First-principles data

cubic In4 N3 P1 in P-43m, cubic, neutral missing phosphorus atom (VP), 32 atoms/cell | r²SCAN | average outward displacement of the defect's nearest neighbors -0.224 Å | maximum host-atom displacement 0.224 Å
monoclinic Al1 Ga5 N4 P2 in Cm, monoclinic | PBE | a-axis length 12.73 Å | b-axis length 3.423 Å | length of lattice vector c 8.171 Å | lattice angle β of the conventional cell 106.0 deg
Na2PdC2 in P-3m1 | r²SCAN | a-axis length 4.432 Å | length of lattice vector c 5.244 Å | ρ 3.284 g cm⁻³ | ⟨dNN⟩ 1.946 Å | shortest interatomic distance 1.262 Å [experiment: a = 4.464 Å (powder diffraction)]
orthorhombic O8 Pt1 Ru3 in Cmmm, orthorhombic, substitutional nitrogen impurity at the oxygen site (NO) (site 2 of 3), x_N = 12.5% | LDA (remark: doubtful: the average over energy may be far from the value at the Fermi level itself, and can even change the other way) | average DOS within approximately ±0.4 eV of the Fermi level 0.531 states/eV per atom
tetragonal Au1 Hf2 in I4/mmm, tetragonal, (001) face, 11.7-Å-thick slab | PBE | specific surface energy 2.74 J/m^2
rhombohedral ordered In0.5Ga0.5Se in R3m, rhombohedral | LDA (remark: doubtful: it includes the strain energy of another functional's geometry) | formation energy from the elements -0.49 eV atom⁻¹
Sn3SiO8 in R-3, neutral O vacancy (next to 3 Sn), 24-atom cell, from the pure elements | PBEsol | E_form 3.25 eV
orthorhombic ordered Sn0.5Ge0.5O2 in Cmmm, orthorhombic, (100) face, 16.3-Å-thick slab | r²SCAN (remark: doubtful: it includes the strain energy of another functional's geometry) | specific surface energy 1.36 J/m^2